DFT results

r2SCAN predicts that Sr2ScSbO6 [P21/c] has a bulk modulus of 159 GPa.
r2SCAN predicts that Zn9Ga4Te11 [Pm] has an energy of formation of -0.48 eV/atom.
r2SCAN gives DyHg2 [P6/mmm] (remark: 4f levels left out) a theoretical band gap of 0.00 eV.
r2SCAN+rVV10 predicts that CdB4N4 [P-6m2] has a contrast of the reflectance between polarisations at 1550 nm of 81 points.
r2SCAN, for the best-conducting or the mean polarisation predicts that SrAlSi [P-6m2] (remark: above a zero of ε1 at 0.90 eV that is too damped to count) has an energy of the lowest plasmon for the best-conducting or the mean polarisation of 12.64 eV.
r2SCAN predicts that LiZr3N4 [Pm-3m] has a volume of 11.5 Å³/atom.
HSE06+D3, of the electrons alone, at long wavelengths predicts that WS2 [P63/mmc] has a refractive index of 3.298 and a birefringence of 1.116. In experiments on it, the refractive index is 3.75 (at 1550 nm, in the basal plane, spectroscopic ellipsometry) and the size of the birefringence is 1.31 (roughly, optically negative, for light of 1,550 nm, by spectroscopic ellipsometry, on exfoliated multilayer flakes).
r2SCAN+rVV10 gives the (100) facet of C4H11NBr2 [Pnma] a surface energy of 0.18 J/m2.
r2SCAN predicts that Zr4Pd5Sb5 [I-4] has a theoretical band gap of 0.00 eV.
r2SCAN gives LiScIrH6 [F-43m] a theoretical band gap of 0.00 eV.
r2SCAN gives the (0001) surface of Nb2O3F3 [R-3m] a surface energy of 0.70 J/m2.
r2SCAN+rVV10 gives the (2-12) surface of Li6Cd5SnSb4 [P1] a surface energy of 0.58 J/m2.
vdW-DF-cx predicts that RhSCl [P-3m1] has an energy of formation of -0.68 eV/atom.
r2SCAN gives In2Ga2GeO5N2 [P63mc] a net moment of 0.00 μB/atom.
strained cells' stresses (r2SCAN+U) predicts that Cu3AuO2 [R-3m] (temperature: 600, bands: hse06, carriers: holes, doping: 19) has a longitudinal modulus, as AMSET was given it of 123 GPa.
PBEsol, with HSE06's band energies gives AlSi7C7N [R3m] (carriers: electrons) an electron mobility from full matrix elements, along the best axis of 2500 cm²/(V s), an electron mobility in the basal plane, where the crystal is tetragonal, trigonal or hexagonal of 2500 cm²/(V s), an electron mobility along c of 2400 cm²/(V s), a weighted electron mobility, the mobility times the density-of-states mass to the power 3/2 of 410 cm²/(V s), a momentum relaxation time of electrons of 430 fs and a size of the Seebeck coefficient with 10¹⁸ electrons per cm³, by that model of 290 μV/K.
PBEsol predicts that Mg3Zr4N7 [Cmmm] has a shear modulus of 152 GPa and a Young's modulus of 369 GPa.
r2SCAN+rVV10 gives GeSbSe [Cmm2] a shear modulus of 15 GPa and a Young's modulus of 39 GPa.
r2SCAN+rVV10 gives the (001) facet of Ba6Bi3O2 [I4/mmm] a surface energy of 0.32 J/m2.
r2SCAN+rVV10 gives Mg4VS5 [I4/m] a density of 2.98 g/cm³, an energy above competing phases of 29 meV/atom and a cohesive energy of 4.36 eV/atom.
r2SCAN predicts that Cd2HfO4 [Pnma] has a density of 8.62 g/cm³, an energy above competing phases of 94 meV/atom and a cohesive energy of 5.09 eV/atom.
r2SCAN predicts that RaZnCl2F2 [Cmc21] has a density of 5.32 g/cm³, an energy above competing phases of 82 meV/atom and a cohesive energy of 3.91 eV/atom.
Boltzmann equation in r2SCAN, with Be's mass set to 28 predicts that phenakite (Be2SiO4) (temperature: 300, mass of: Be, mass: 28.0) has a mean lattice thermal conductivity at 300 K by the Boltzmann equation in r2SCAN, with one element's mass changed of 46.08 W/(m K), a lattice thermal conductivity in its best direction at 300 K by the Boltzmann equation in r2SCAN, with one element's mass changed of 64.79 W/(m K), a lattice thermal conductivity in its worst direction at 300 K by the Boltzmann equation in r2SCAN, with one element's mass changed of 36.72 W/(m K), a ratio of the best direction's lattice thermal conductivity to the worst's at 300 K by the Boltzmann equation in r2SCAN, with one element's mass changed of 1.76, a mean lattice thermal conductivity with one isotope of each element at 300 K by the Boltzmann equation in r2SCAN, with one element's mass changed of 46.20 W/(m K) and a mean width of the phonons, as a share of their frequency, at 300 K by the Boltzmann equation in r2SCAN, with one element's mass changed of 0.54 %.
r2SCAN+rVV10 predicts that Co2Si3Se3 [R-3] has an energy of formation of -0.36 eV/atom.
HSE06+D3 predicts that HfSnSe4 [P2/m] has an energy of formation of -0.93 eV/atom.
HSE06 predicts that MgZn2Ti2Nb2O12 [R-3] has an energy of formation of -2.63 eV/atom.
phonons at Γ and the response to a field (r2SCAN+rVV10) gives CdSbAs [I212121] (temperature: 600, bands: hse06, carriers: electrons, doping: 19) a static permittivity, as AMSET was given it of 22.6 and a polar phonon's effective energy of 11 meV.
evGW0 predicts that InAlSe3 [R3m] has a theoretical band gap of 2.31 eV.
Boltzmann equation in r2SCAN, with Be's mass set to 65.4 gives PaBeCSb [P4/nmm] (temperature: 300, mass of: Be, mass: 65.4) a share of the lattice thermal conductivity that is tunnelling between modes at 300 K by the Boltzmann equation in r2SCAN, with one element's mass changed of 1.36 %, a share of the heat-carrying phonons' scattering that is by four-phonon collisions at 300 K by the Boltzmann equation in r2SCAN, with one element's mass changed of 16.0 %, a free path beyond which half of the heat is carried at 300 K by the Boltzmann equation in r2SCAN, with one element's mass changed of 13.9 nm, a lattice thermal conductivity along a at 300 K by the Boltzmann equation in r2SCAN, with one element's mass changed of 8.92 W/(m K), a lattice thermal conductivity along b at 300 K by the Boltzmann equation in r2SCAN, with one element's mass changed of 8.92 W/(m K) and a lattice thermal conductivity along c at 300 K by the Boltzmann equation in r2SCAN, with one element's mass changed of 1.24 W/(m K).
r2SCAN+D4 gives Y5ZrN4F4 [R-3m] a least plasma energy over polarisations of 0.06 eV, a ratio of the second-greatest to the greatest of the three principal plasma energies of 1 and a share of sunlight that a flat surface absorbs of 47 %.
HSE06 predicts that InTeSe [P21/c] has a theoretical band gap of 1.35 eV.
r2SCAN+rVV10 gives Be3H2F4 [C2] an energy of formation of -2.35 eV/atom.